Simulation summary

MgHgS₂ (space group R3m); PET-OMAD-S (machine-learned potential); compression modulus: 57 GPa
GaAlN2 (space group P4/mmm), -0.75% uniaxial strain along [110]; DFT-PBEsol; compression modulus: 252 GPa
AlB2-type zirconium diboride; DFT-PBEsol; compression modulus: 251 GPa; vs measured: bulk modulus = 218 GPa
ZnTe (space group F-43m), +0.5% biaxial strain in the (111) plane; DFT-PBEsol; compression modulus: 50 GPa; vs measured: unstrained ZnTe (zincblende, F-43m): bulk modulus = 51 GPa
Nb2ZrCN2 (space group P3m1); DFT-PBEsol; compression modulus: 302 GPa
KH (space group Fm-3m); DFT-PBE; compression modulus: 14 GPa; vs measured: bulk modulus = 15.6 GPa (powder, high-pressure X-ray diffraction)
RhIr₃ (space group Pm-3m); DFT-PBEsol; compression modulus: 369 GPa
AuInO2 (space group P63/mmc); PET-OMAD-S (machine-learned potential); compression modulus: 132 GPa